Simulation summary

Q: What does M08-HX give for P$_{8}$SeS$_{3}$ (Cm)?
A: The calculated band gap is 2.46 eV.

Task: estimate the DFT (LDA) result for Mg$_{3}$Al$_{3}$Sb$_{3}$SO$_{2}$ (Cm) (cell parameters taken from Cd$_{3}$Al$_{3}$Sb$_{3}$SO$_{2}$).
Answer: calculated band gap 0.00 eV

Task: estimate the M06-2X result for monoclinic Cu$_{2}$GeS$_{3}$.
Answer: calculated band gap 4.18 eV
As measured, it has a band gap of 1.59 eV (exciton photoluminescence).

Task: estimate the HISS result for BaAg$_{2}$SiSe$_{4}$ (I$\bar{4}$2m).
Answer: calculated band gap 1.71 eV
Measurements on it find a band gap of 1.83 eV (tetragonal).

Task: estimate the DFT-HSE06 result for GeZrSnO6 (Cm).
Answer: calculated band gap 3.80 eV

Task: estimate the vdW-DF3-opt1 result for HfTiTe6 (Pm).
Answer: calculated band gap 0.00 eV

Task: estimate the TASK result for PdPbF$_{6}$ (R$\bar{3}$m).
Answer: calculated band gap 2.05 eV

Task: estimate the evGW0@PBEsol result for Rb$_{2}$SeBr$_{4}$ (I4/mmm).
Answer: calculated band gap 4.41 eV

Q: What does BEEF-vdW give for NbIn$_{3}$ (I4/mmm)?
A: The calculated band gap is 0.00 eV.

Task: estimate the SG4 result for V8Ni3Pd (C2/m).
Answer: calculated band gap 0.00 eV

Q: What does DFT-PBEsol give for Mg$_{2}$ZnCd$_{3}$Se$_{6}$ (P1)?
A: The calculated band gap is 1.29 eV.

Task: estimate the DFT (LDA) result for L10 IrMn (P4/mmm) (+0.75% [001] uniaxial strain).
Answer: calculated band gap 0.00 eV